Within HSE06, NaLiZnSe2 (space group P3m1, no. 156) is found to have a volume of 21.1 Å³ per atom.
Within SevenNet-l3i5 (machine-learned potential), CsAgO2 (space group Cmcm, no. 63) is found to have a volume of 25.1 Å³ per atom.
SrMnAlIn2 (space group P4/mmm, no. 123) was studied in PET-OMat-S (machine-learned potential) (remark: not the ground state), where its volume equals 24.3 Å³ per atom.
cesium sodium scandium chloride double perovskite (-1% biaxial strain in the (001) plane) was studied in r²SCAN, where its volume equals 28.6 Å³ per atom.
Cd3ZnS3Te (space group P3m1, no. 156) (-1% uniaxial strain along [11-20]) was studied in SevenNet-0+D3(BJ) (machine-learned potential), where its volume equals 25.7 Å³ per atom.
Within LDA, CN (space group Pnnm) is found to have a volume of 6.1 Å³ per atom.
ScIn3N4 (space group Pm-3m, no. 221) was studied in LDA, where its volume equals 12.0 Å³ per atom.
V2NbSe4Te2 (space group P-6m2, no. 187) was studied in r2SCAN+rVV10 (remark: doubtful), where its volume equals 23.5 Å³ per atom.
MnZnF4 (space group P-1, no. 2) was studied in PET-OMat-S (machine-learned potential) (remark: not the ground state), where its volume equals 12.8 Å³ per atom.
Within PBEsol, PdGa4 (space group Ccce, no. 68) is found to have a volume of 17.3 Å³ per atom.
Within PBEsol, chalcopyrite AgGaS2 (space group I-42d) (+1.2% biaxial strain in the (100) plane) is found to have a volume of 21.1 Å³ per atom. Measurements on unstrained AgGaS2 (I-42d) find a volume of 21.15 Å³/atom (diffraction).
Sr4TaNbN2O6 (space group Amm2) was studied in PBEsol, where its volume equals 14.6 Å³ per atom.
Within SevenNet-0+D3(BJ) (machine-learned potential), In5Ga2P5As2 (space group Imm2) is found to have a volume of 24.6 Å³ per atom.
AuIn2 (space group Fm-3m) (+1.5% uniaxial strain along [111]) was studied in r²SCAN, where its volume equals 23.8 Å³ per atom. In experiments on unstrained AuIn2 (Fm-3m), the volume is 22.91 Å³/atom (diffraction).
WMoSSe3 (space group P2_1/m, no. 11) (at 1 GPa) was studied in rev-vdW-DF2, where its volume equals 19.5 Å³ per atom.
Within r²SCAN, CsCd4Bi3 (space group P4/mmm, no. 123) (remark: doubtful) is found to have a volume of 34.3 Å³ per atom.
Fe5WSi4 (space group P4/mmm, no. 123) was studied in HSE12s, where its volume equals 10.3 Å³ per atom.
CdZn3S2Te2 (space group R3m, no. 160) was studied in vdW-DF-cx, where its volume equals 24.7 Å³ per atom.
PbI4 (lead(IV) iodide) (space group I-42m, no. 121) was studied in r2SCAN+D3(BJ), where its volume equals 45.8 Å³ per atom.
Within WC, TaNbVN3 (space group P3m1) is found to have a volume of 10.0 Å³ per atom.
Within PBEsol, Ti2S (space group P6_3/mmc, no. 194) is found to have a volume of 15.5 Å³ per atom. Experiment gives Ti2S (Pnnm) a volume of 14.72 Å³/atom (diffraction).
Ag8In3Sn (space group R3m, no. 160) was studied in PET-MAD-S 1.6 (machine-learned potential), where its volume equals 20.2 Å³ per atom.
tetragonal barium titanate (space group P4mm, no. 99) (+1.2% uniaxial strain along [110]) was studied in PBEsol, where its volume equals 12.7 Å³ per atom. When unstrained BaTiO3 (P4mm) is measured, the volume is 12.85 Å³/atom (diffraction).
ZrV3Rh12 (space group Im-3m) was studied in PET-MAD-S 1.6 (machine-learned potential), where its volume equals 13.9 Å³ per atom.
YIrAgAl5 (space group C2/m, no. 12) was studied in HSE06, where its volume equals 18.2 Å³ per atom.
NbWMn2 (space group Pm-3m, no. 221) was studied in PBEsol, where its volume equals 13.4 Å³ per atom.
Ca2SnO4 (calcium orthostannate) (space group Pbam, no. 55) (+3% biaxial strain in the (010) plane) was studied in rigid-ion Morse (force field), where its volume equals 13.5 Å³ per atom. Experiment gives unstrained Ca2SnO4 (Pbam) a volume of 13.02 Å³/atom (diffraction).
TaAu2 (space group P6/mmm, no. 191) was studied in OFR2, where its volume equals 16.9 Å³ per atom.
L12 Ni3Ge (space group Pm-3m) was studied in PBEsol, where its volume equals 11.0 Å³ per atom.
K2TiN2 (space group P-3m1, no. 164) (+2.4% biaxial strain in the (0001) plane) was studied in rev-vdW-DF2, where its volume equals 19.0 Å³ per atom.
CoAuAl (space group F-43m, no. 216) was studied in r²SCAN (remark: not the ground state), where its volume equals 17.3 Å³ per atom.
GaBSb2 (space group R3m, no. 160) was studied in LDA, where its volume equals 22.4 Å³ per atom.